{"formula": "MgCu2ZrC2", "sg": "P4/mmm, No. 123", "xc": "RPBE", "density of states N(E) averaged over approximately EF ± 0.4 eV [states/eV per atom]": 0.476}
{"formula": "SrAgAs", "sg": "P63/mmc, No. 194", "case": "(11-20) slab, 4.4 Å thick", "xc": "LDA", "computed bandgap energy [eV]": 0.59}
{"formula": "TaPtAl2", "sg": "Pmc21, No. 26", "case": "(010) slab, 17.0 Å thick", "xc": "r2SCAN", "work function [eV]": 4.09}
{"formula": "Ga", "sg": "Cmce, No. 64", "case": "substitutional Cd, 1/32 substitution", "xc": "PBEsol", "mean dopant–neighbour distance over the 7 closest atoms [Å]": 2.745, "volumetric strain based on volume per atom [%]": 0.804}
{"formula": "Ge11Si", "sg": "P3m1, No. 156", "case": "neutral Si on the Ge site (site 7 of 11), 36-atom simulation cell, Ge-rich chemical potentials", "xc": "PET-OMat-S (machine-learned potential)", "defect formation enthalpy ΔHf [eV]": -0.02}
{"formula": "TlAs", "case": "(110) surface slab, roughly 9 Å in thickness, outermost As sites occupied by P", "xc": "PBE", "computed Eg^dir [eV]": 0.355}
{"formula": "Si3N4", "case": "(0001) film, about 7 Å thick", "xc": "PBEsol", "VBM depth below vacuum [eV]": 5.82}
{"formula": "Ru2Ni", "sg": "P-3m1, No. 164", "case": "(11-20) slab, 5.3 Å thick", "xc": "PBEsol", "surface energy [J m-2]": 2.97}
{"formula": "Fe3Si", "sg": "Fm-3m, No. 225", "case": "neutral vacancy on the Fe sublattice (next to 8 Fe), cell size N_atoms = 32", "xc": "LDA", "remark": "doubtful", "cell spin magnetic moment [μ_B]": 24.12}
{"formula": "LiPd2Sn", "sg": "Fm-3m", "case": "Pt substituting for Pd, 1 in 16", "xc": "r2SCAN", "density of states N(E) averaged over approximately EF ± 0.4 eV [states/eV per atom]": 0.378}
{"formula": "LiGaTe2", "sg": "R3m, No. 160", "case": "substitutional Ti impurity at the Ga site, 1/7 substitution", "xc": "PBEsol", "ΔE_sub [eV]": -0.14}
{"formula": "ordered Cd0.5Hg0.5Te", "sg": "P3m1, No. 156", "case": "(11-20) slab, 9.2 Å thick", "xc": "LAK", "VBM depth below vacuum [eV]": 5.37}
{"formula": "HfWO5", "sg": "Pmc21, No. 26", "xc": "PBEsol", "polycrystalline shear modulus in the Voigt-Reuss-Hill approximation [GPa]": 13.43, "VRH Young's modulus [GPa]": 32.64, "Hill-averaged Poisson ratio": 0.215, "longitudinal wave speed cL in a polycrystal [km s⁻¹]": 2.456, "transverse wave speed cT in a polycrystalline solid [km s⁻¹]": 1.479, "Debye temperature (elastic) [K]": 189.1}
{"formula": "AlCu2GaO4", "sg": "P-3m1", "case": "Hg substituting for Ga, 1 in 4", "xc": "HSE06", "computed widest gap in the density of states around EF [eV]": 1.907, "computed HOMO-LUMO gap [eV]": 0.000, "cell spin magnetic moment [μ_B]": 1, "maximum local spin moment [μ_B]": 0.109, "experiment": "undoped CuAl0.5Ga0.5O2 (alloy, R-3m): band gap 2.84 eV (optical absorption)"}
{"formula": "BaAl4", "sg": "Immm, No. 71", "case": "substitutional Rb impurity at the Ba site, 20% Rb-doped, under -3% (100) epitaxial strain", "xc": "PBE+D3", "density of states N(E) averaged over approximately EF ± 0.4 eV [states/eV per atom]": 0.291}
{"formula": "La3YO6", "sg": "Pm, No. 6", "case": "substitutional F impurity at the O site (site 6 of 6), F doping level: 8.33%", "xc": "r2SCAN", "a [Å]": 5.959, "unit cell dimension b [Å]": 3.970, "lattice constant c [Å]": 6.697, "volumetric strain based on volume per atom [%]": 0.947}